We ran DFT (PBEsol) on Ti5Ni6Al (Immm) and found that its density of states within about 0.4 eV of the Fermi level is 1.141 states/eV per atom.
We ran r2SCAN+D3(BJ) on MoNb2S8Ti (Imm2) (cell parameters taken from ZrNb2MoS8) and found that its density of states within about 0.4 eV of the Fermi level is 0.637 states/eV per atom.
We ran AM05 on AuInSr (Pnma) and found that its density of states within about 0.4 eV of the Fermi level is 0.505 states/eV per atom.
When Fe5SiSn2 (Cmmm) is calculated with DFT (PBEsol) (remark: not the ground state; doubtful: the average over energy may be far from the value at the Fermi level itself, and can even change the other way), the density of states within about 0.4 eV of the Fermi level is 1.029 states/eV per atom.
When Co8Mn4Ta3V (Pm-3m) is calculated with DFT (PBEsol), the density of states within about 0.4 eV of the Fermi level is 0.793 states/eV per atom, the spin polarisation near the Fermi level is 20.68 % and the largest spin moment on one atom is 3.223 μB.
When Ge5Se7 (C2/m) (uniaxial strain ε = +1% along [100]) is calculated with DFT (r2SCAN) (remark: doubtful), the density of states within about 0.4 eV of the Fermi level is 0.250 states/eV per atom.
We ran hybrid DFT (HSE06) on As2La8S3Sb3 (C2/m) (uniaxial strain ε = +1% along [001]) and found that its density of states within about 0.4 eV of the Fermi level is 0.302 states/eV per atom, its energy relative to the unstrained cell is 0.791 meV/atom and its uniaxial stress, positive in tension is 0.846 GPa.
We ran MS-B86bl on Ru4Co2NiAl7 (C2/m) and found that its density of states within about 0.4 eV of the Fermi level is 0.345 states/eV per atom.
When CdFe3N4 (Pc) is calculated with SCAN+rVV10, the density of states within about 0.4 eV of the Fermi level is 0.575 states/eV per atom.
We ran r2SCAN+SOC on Ca8Pd5AuZn2 (Fmm2) (Fmm2 order with 50% unlike pairs) and found that its density of states within about 0.4 eV of the Fermi level is 0.444 states/eV per atom.
When SeV3 (I-42m) is calculated with hybrid DFT (HSE06), the density of states within about 0.4 eV of the Fermi level is 0.563 states/eV per atom.
When Sc7Ni2Te2 (Imm2) (+3% uniaxial strain along [100]) is calculated with hybrid DFT (HSE06), the density of states within about 0.4 eV of the Fermi level is 0.602 states/eV per atom, the energy relative to the unstrained cell is 6.099 meV/atom and the uniaxial stress, positive in tension is 2.897 GPa.
When VSnS3Se (P3m1) is calculated with HSE06+D3(BJ), the density of states within about 0.4 eV of the Fermi level is 0.196 states/eV per atom, the spin polarisation near the Fermi level is 29.18 % and the largest spin moment on one atom is 1.390 μB.
We ran DFT (PBEsol) on Pb5Si4C3 (Pm) (at 2 GPa) and found that its density of states within about 0.4 eV of the Fermi level is 0.264 states/eV per atom.
When Y2Fe17 (R-3m) is calculated with BEEF-vdW, the density of states within about 0.4 eV of the Fermi level is 1.162 states/eV per atom, the spin polarisation near the Fermi level is -6.42 % and the largest spin moment on one atom is 2.504 μB. Experimentally, Y2Fe17 (R-3m) has an ordered moment of 1.88 μB (for Fe, 10 K, neutron powder diffraction).
When Cr2FeO8Sr (P-3m1) (uniaxial strain ∥ [11-20]: +2%, transverse dimensions constant) is calculated with DFT (PBEsol), the density of states within about 0.4 eV of the Fermi level is 0.262 states/eV per atom, the spin polarisation near the Fermi level is -97.89 %, the largest spin moment on one atom is 3.438 μB, the energy relative to the unstrained cell is 2.328 meV/atom and the uniaxial stress, positive in tension is 2.579 GPa.
When hematophanite (ClFe3O8Pb4) (12 GPa) is calculated with mBEEF, the density of states within about 0.4 eV of the Fermi level is 0.180 states/eV per atom, the spin polarisation near the Fermi level is -60.10 % and the largest spin moment on one atom is 3.999 μB. Experiment gives ClFe3O8Pb4 (P4/mmm) an ordered moment of 3.94 μB (for Fe, at 10 K, by neutron diffraction, on a powder).
When Zr4Ta4SiGe3 (Pm) (on the lattice of Zr4Mo4SiGe3) is calculated with vdW-DF2, the density of states within about 0.4 eV of the Fermi level is 0.547 states/eV per atom.
We ran hybrid DFT (HSE06) on AsCo2MgP (Cm) and found that its density of states within about 0.4 eV of the Fermi level is 0.339 states/eV per atom.
We ran HLE17 on CrCuO4 (Cmcm) (remark: doubtful: this method may have relaxed the cell to another structure than the given one) and found that its density of states within about 0.4 eV of the Fermi level is 0.296 states/eV per atom.
When AlAsGa2N2 (P63mc) is calculated with hybrid DFT (HSE06), the density of states within about 0.4 eV of the Fermi level is 0.126 states/eV per atom.
We ran DFT (PBEsol) on CoPd2 (Cmcm) (magnetic configuration: parallel) and found that its density of states within about 0.4 eV of the Fermi level is 1.159 states/eV per atom, its spin polarisation near the Fermi level is -63.89 % and its largest spin moment on one atom is 2.050 μB.
We ran rev-vdW-DF2 on Nb4TeS7 (P3m1) and found that its density of states within about 0.4 eV of the Fermi level is 0.537 states/eV per atom.
When B4MgSi (Immm) is calculated with DFT (r2SCAN), the density of states within about 0.4 eV of the Fermi level is 0.139 states/eV per atom and the energy relative to the P6/mmm order is -21.67 meV/atom.
We ran DFT (LDA) on Sr8InN4 (R-3m) (remark: doubtful: the average over energy may be far from the value at the Fermi level itself, and can even change the other way) and found that its density of states within about 0.4 eV of the Fermi level is 0.446 states/eV per atom.
We ran DFT (PBEsol) on FePd3Pt5 (Imm2) (AFM, alternating (001) planes) and found that its density of states within about 0.4 eV of the Fermi level is 1.073 states/eV per atom and its largest spin moment on one atom is 3.314 μB.
We ran hybrid DFT (HSE06) on Sn2CdS3 (Cmmm) (Cmmm order) and found that its density of states within about 0.4 eV of the Fermi level is 0.084 states/eV per atom.
When Al8N2P4SbAs (Amm2) (-2.25% uniaxial strain along [001], other dimensions held) is calculated with hybrid DFT (HSE06), the density of states within about 0.4 eV of the Fermi level is 0.027 states/eV per atom.
We ran rev-vdW-DF2 on CoFe3Pt4 (I4/mmm) (remark: not the ground state; doubtful: the run may have ended in a false, metastable or unconverged electronic or spin state) and found that its density of states within about 0.4 eV of the Fermi level is 1.416 states/eV per atom, its spin polarisation near the Fermi level is -11.72 % and its largest spin moment on one atom is 2.791 μB.
When ordered Ba0.5Ca0.5Pb2 (Pnma) is calculated with DFT (PBEsol), the density of states within about 0.4 eV of the Fermi level is 0.517 states/eV per atom.
We ran hybrid DFT (HSE06) on FeMn2Ni8Pt (Cm) and found that its density of states within about 0.4 eV of the Fermi level is 0.195 states/eV per atom, its spin polarisation near the Fermi level is 8.80 % and its largest spin moment on one atom is 3.916 μB.
We ran DFT (r2SCAN) on B6Ru21Sn2 (Fm-3m) (cell parameters taken from Co21B6Sn2) and found that its density of states within about 0.4 eV of the Fermi level is 0.708 states/eV per atom.